{"formula": "Zn3MoN4", "sg": "Pmn2_1, #31", "xc": "vdW-DF-cx", "mean atomic volume [Å³/atom]": 12, "measured": "volume 12.33 Å³/atom (295 K, diffraction)"}
{"formula": "Hf3ZnCd2Ga6", "sg": "C2/m", "xc": "HSE06", "mean atomic volume [Å³/atom]": 18}
{"formula": "Al2NP", "sg": "Pmn2_1, #31", "case": "biaxially strained by -1% in the (001) plane", "xc": "PBEsol", "mean atomic volume [Å³/atom]": 14}
{"formula": "TiCu4Al3", "sg": "I4/mmm", "xc": "r2SCAN", "mean atomic volume [Å³/atom]": 13}
{"formula": "CdP2", "sg": "Pna2_1, #33", "case": "biaxially strained by +1.2% in the (001) plane", "xc": "r2SCAN", "mean atomic volume [Å³/atom]": 24, "measured": "unstrained CdP2 (Pna21): volume 23.07 Å³/atom (diffraction)"}
{"formula": "Pd4Ni", "sg": "I4/mmm", "case": "+2% uniaxial strain along [110]", "xc": "r2SCAN", "mean atomic volume [Å³/atom]": 14}
{"formula": "Ca2NH", "sg": "P-3m1", "xc": "HSE06", "mean atomic volume [Å³/atom]": 16, "measured": "Ca2NH (Fd-3m): volume 16.28 Å³/atom (293 K, diffraction)"}
{"formula": "NbFe4", "sg": "I4/mmm, #139", "xc": "PBEsol", "mean atomic volume [Å³/atom]": 12}
{"formula": "Nb6Cu5Rh", "sg": "C2/m", "xc": "HSE06", "mean atomic volume [Å³/atom]": 15}
{"formula": "InGa3Te2S2", "sg": "P3m1, #156", "case": "at p = 3 GPa", "xc": "r2SCAN+D3(BJ)", "mean atomic volume [Å³/atom]": 25}
{"formula": "IrAgCu3", "sg": "Cm, #8", "xc": "LDA", "mean atomic volume [Å³/atom]": 13}
{"formula": "Cd4HgTe5", "sg": "R3m, #160", "xc": "r2SCAN", "mean atomic volume [Å³/atom]": 35}
{"formula": "2H-NbSe2", "sg": "P6_3/mmc, #194", "case": "biaxially strained by +1.5% in the (0001) plane", "xc": "LDA", "mean atomic volume [Å³/atom]": 22, "measured": "unstrained NbSe2 (P63/mmc): volume 21.44 Å³/atom (diffraction)"}
{"formula": "Cu5Ge", "sg": "R32, #155", "xc": "LDA", "mean atomic volume [Å³/atom]": 12}
{"formula": "Ba2CuO3", "sg": "Immm, #71", "xc": "PET-OMat-S (machine-learned potential)", "mean atomic volume [Å³/atom]": 18}
{"formula": "GaAl5PAs5", "sg": "P3m1, #156", "case": "biaxially strained by -1.2% in the (0001) plane", "xc": "GFN1-xTB (tight binding)", "mean atomic volume [Å³/atom]": 22}
{"formula": "PbSn3Se2S2", "sg": "Cmmm, #65", "xc": "HISS+SOC", "mean atomic volume [Å³/atom]": 26}
{"formula": "RbPtO6I", "sg": "P312", "case": "+0.8% biaxial strain in the (11-20) plane", "xc": "r2SCAN", "mean atomic volume [Å³/atom]": 17}
{"formula": "TiAu2", "sg": "I4/mmm, #139", "xc": "LDA", "mean atomic volume [Å³/atom]": 16, "measured": "volume 16.74 Å³/atom (diffraction)"}
{"formula": "fluorite-type NiSi2", "xc": "LDA", "mean atomic volume [Å³/atom]": 13, "measured": "volume 13.17 Å³/atom (diffraction)"}
{"formula": "hexagonal CdSe", "case": "uniaxial strain ε = -0.75% along [11-20]", "xc": "optB86b-vdW", "mean atomic volume [Å³/atom]": 29, "measured": "unstrained CdSe (P63mc): volume 28.05 Å³/atom (diffraction)"}
{"formula": "VPt3", "sg": "Pm-3m", "case": "-2% uniaxial strain along [111]", "xc": "LAK", "mean atomic volume [Å³/atom]": 15, "measured": "unstrained VPt3 (Pm-3m): volume 14.59 Å³/atom (diffraction)"}
{"formula": "Cs2LaLuS4", "sg": "P-3m1, #164", "xc": "LDA", "mean atomic volume [Å³/atom]": 28}
{"formula": "RbBaSbCl6", "sg": "P312", "xc": "LDA", "remark": "doubtful: it relaxed to a cell whose proportions differ from the given one's by over 8%", "mean atomic volume [Å³/atom]": 33}
{"formula": "In2GaAl3As6", "sg": "P3m1, #156", "xc": "SOGGA", "mean atomic volume [Å³/atom]": 24}
{"formula": "Cs4Na2Li2TeSe3", "sg": "Fmm2", "case": "at 6 GPa", "xc": "r2SCAN", "mean atomic volume [Å³/atom]": 27}
{"formula": "KSrRhF6", "sg": "P312, #149", "case": "biaxially strained by +1% in the (11-20) plane", "xc": "r2SCAN", "mean atomic volume [Å³/atom]": 17}
{"formula": "SbNO", "sg": "I212121", "xc": "PET-OMat-S (machine-learned potential)", "mean atomic volume [Å³/atom]": 21}
{"formula": "Ba2CuO4", "sg": "I4/mmm, #139", "xc": "WC", "mean atomic volume [Å³/atom]": 15}
{"formula": "ZrSSe", "sg": "P3m1, #156", "xc": "PET-OMAD-S+D3(BJ) (machine-learned potential)", "mean atomic volume [Å³/atom]": 21}
{"formula": "LaScSbTe", "sg": "R3m, #160", "xc": "MACE-MPA-0 (machine-learned potential)", "mean atomic volume [Å³/atom]": 30}
{"formula": "LuWN3", "sg": "Pm, #6", "xc": "PET-MAD-S 1.6 (machine-learned potential)", "mean atomic volume [Å³/atom]": 15}